First-principles data

Formula & Symmetry & Case & Functional & Remark & Result & expt. \\
\hline
IrFe & R-3m & - & MACE-MPA-0 (machine-learned potential) & - & formation enthalpy 0.0 eV per atom & - \\
L10 PdZn & P4/mmm & +0.8% uniaxial strain along [001] & PBEsol & without LO-TO splitting & highest Γ-point phonon frequency 215 cm^-1 & - \\
SrPbTi$_2$O$_6$ & I-42m & on the lattice of SrPbSn2O6 & r2SCAN & - & computed band gap 2.0 eV & Pb0.5Sr0.5TiO3 (alloy): optical gap = 3.55 eV (film) \\
α-magnesium dihydride & - & at 4 GPa & vdW-DF-C09 & - & directionally averaged hole effective mass (harmonic mean) 0.937 m_0 & - \\
YSc2InN4 & I-4m2 & -0.75% biaxial strain in the (001) plane & PBEsol & - & lowest ω$_{opt}$(Γ) (< 0 if imaginary) 140.9 cm^-1 & - \\
NbSiC$_2$ & P3m1 & - & PET-MAD-S 1.6 (machine-learned potential) & - & K$_0$ 198 GPa & - \\
W$_3$MoO$_{12}$ & R-3 & - & PBE & without LO-TO splitting & highest Γ-point phonon frequency 995 cm^-1 & - \\
gallium monoarsenide & - & +0.75% biaxial strain in the (110) plane & PBEsol+D3(BJ) & - & computed smallest direct gap 0.488 eV & unstrained GaAs (F-43m): band gap = 1.42 eV (300 K) \\
BST 50/50 & Fm-3m & - & PET-OMat-S (machine-learned potential) & - & volume per atom 13 Å^3/atom & - \\
Al$_4$NPAs$_2$ & Cm & - & PET-OMat-S (machine-learned potential) & - & formation enthalpy -0.6 eV per atom & - \\
Ta$_3$V & P2/m & -1.6% biaxial strain in the (001) plane & PBEsol & - & volume per atom 16 Å^3/atom & - \\
Cs$_4$Au$_6$S$_5$ & P31m & -1% uniaxial strain along [11-20] & PBEsol & - & volume per atom 32 Å^3/atom & unstrained Cs4Au6S5 (P31m): volume = 32.04 Å³/atom (diffraction) \\
In3Ga2Al3N8 & P3m1 & -1.2% uniaxial strain along [11-20] & PBE & - & length of lattice vector a 3.311 Å; lattice constant c 21.76 Å; density 5.485 g/cm³; average nearest-neighbor distance 1.973 Å; min. Al–1NN distance 1.879 Å; longest Al bond length in the first coordination shell 1.993 Å & - \\
ZnSnO$_2$ & P4mm & - & PBE & doubtful: it includes the strain energy of another functional's geometry & formation enthalpy -1.1 eV per atom & - \\
Al$_3$V$_3$N$_8$ & Pm & +1.5% biaxial strain in the (100) plane & PBEsol & - & directionally averaged hole effective mass (harmonic mean) 2.127 m_0; strain-induced change in total energy 4.363 meV per atom; half-trace of the in-plane stress tensor (compression negative) 3.879 GPa & - \\
Ge$_3$HfO$_8$ & C2/m & - & PBE & - & computed smallest direct gap 1.684 eV & - \\
Au$_2$Ag$_3$Pd$_3$ & P4mm & - & PET-MAD-S 1.6 (machine-learned potential) & without LO-TO splitting & highest Γ-point phonon frequency 183 cm^-1 & - \\
TaNbC$_2$ & P-6m2 & at 10 GPa & PET-OMAD-S (machine-learned potential) & - & volume per atom 12 Å^3/atom & - \\
tetragonal lead(II) titanate & P4mm & +1.5% uniaxial strain along [110] & PBEsol & doubtful & lattice constant c 4.106 Å; mean lateral strain ε$_{lat}$ -0.941 % & unstrained PbTiO3 (tetragonal perovskite type, P4mm): a = 3.896, c = 4.136 Å \\
Zn$_3$InPAs$_2$ & P-6m2 & - & PBE & - & volume per atom 22 Å^3/atom & - \\
Al$_4$PN$_3$ & P-43m & - & r2SCAN & doubtful: the gap is so narrow that the bands may be crossed or inverted & computed band gap 0.1 eV & - \\
LiIrGa2 & Fm-3m & - & PBEsol & - & length of lattice vector a 6.033 Å; density 10.24 g/cm³; average nearest-neighbor distance 2.612 Å & a = 6.004 Å (diffraction) \\
LaCeNiO$_4$ & I4mm & - & PET-OMat-S (machine-learned potential) & doubtful: it relaxed to a cell whose proportions differ from the given one's by over 8% & modulus of rigidity (Hill average) 65.63 GPa; Hill Young's modulus E$_H$ 170.4 GPa; C11 249.3 GPa; C12 51.45 GPa; C13 103.9 GPa; C33 256.4 GPa & - \\
Ga$_2$AlAs$_2$Sb & P3m1 & - & PET-OMat-S (machine-learned potential) & - & C44 29.74 GPa; ν$_{VRH}$ 0.245; empirical Vickers hardness estimate 5.084 GPa; v$_L$ (polycrystal) 4.601 km/s; v$_t$ (polycrystal) 2.674 km/s; Debye temperature from elastic wave velocities 299.1 K & - \\